Sn5S7Se3 in Cm, sheet, 1 layer
functional: PET-OMAD-S+D3(BJ) (machine-learned potential)
energy of cleavage: 0.52 J/m2

Hf1 O8 Ti1 Zr2 in C222
functional: HSEsol
calculated width of the largest electronic gap close to EF: 4.564 eV
calculated E_gap (HOMO-LUMO): 4.564 eV

epsilon-Hf3N2, neutral N monovacancy, 35-atom cell
functional: DFT-PBEsol
DOS near EF (about ±0.4 eV): 0.421 states/eV per atom

L12 AuCu3 in Pm-3m, (111) surface, 4.4 Å film
functional: DFT-PBE
average nearest-neighbor distance: 2.632 angstrom
separation of the film's two opposite outermost atomic planes: 2.455 angstrom
shortest interatomic distance: 2.613 angstrom

C2 N1 Nb3 in P6322
functional: DFT-PBEsol
calculated energy gap: 0.00 eV

Ga2 Nb1 O8 Sb1 in Cm, neutral Ga monovacancy (site 2 of 2), 36-atom cell
functional: DFT (LDA)
remark: doubtful: the moment doesn't fit the electron count, so bands are partly filled on this k-mesh
total magnetic moment per cell: 1.647 μB
highest spin magnetic moment among all atomic sites: 0.761 μB

GaAl2Sb3 in P3m1, (11-20) surface, 6.6 Å film
functional: MACE-MPA-0+D3(BJ) (machine-learned potential)
surface energy γ: 0.68 J/m2

zinc-blende GaN in F-43m
functional: optB88-vdW
bulk modulus K: 161 GPa
measured: GaN (hexagonal, P63mc): bulk modulus 188 GPa

C3 Nb1 Ta1 Ti1 in P3m1, neutral Ti monovacancy, 24-atom cell
functional: MS2
DOS near EF (about ±0.4 eV): 0.261 states/eV per atom

ZnGeCSe in R3m, (11-20) surface, 3.5 Å film
functional: vdW-DF2
remark: doubtful: it includes the strain energy of another functional's geometry
surface energy γ: 0.34 J/m2

Ca1 Cu2 Si2 in I4/mmm
functional: MS2
DOS near EF (about ±0.4 eV): 0.307 states/eV per atom

hcp cobalt in P63/mmc, substitutional Pt dopant, 6.25% Pt
functional: DFT-r2SCAN
DOS near EF (about ±0.4 eV): 0.786 states/eV per atom
spin polarization ratio near the Fermi energy: -69.15 %
total magnetic moment per cell: 26.53 μB
highest spin magnetic moment among all atomic sites: 1.819 μB

gallium(III) phosphide (110) surface, 9.7 Å film
functional: DFT-PBEsol
E_vac − E_VBM: 5.34 eV
measured: ionisation energy 6.01 eV ((110) face)

S4 Ta1 W1 in Cm, two-dimensional crystal, 2 layers
functional: PBE+D3(BJ)
work function: 5.66 eV

Au1 Cu1 Sn1, (001)-oriented film, about 13 Å thick
functional: DFT-PBEsol
work function: 4.61 eV

bcc tantalum metal (110) surface, 18.8 Å film
functional: DFT-PBEsol
work function: 4.83 eV
measured: work function 4.8 eV (bcc, single crystal, (110) face, thermionic emission)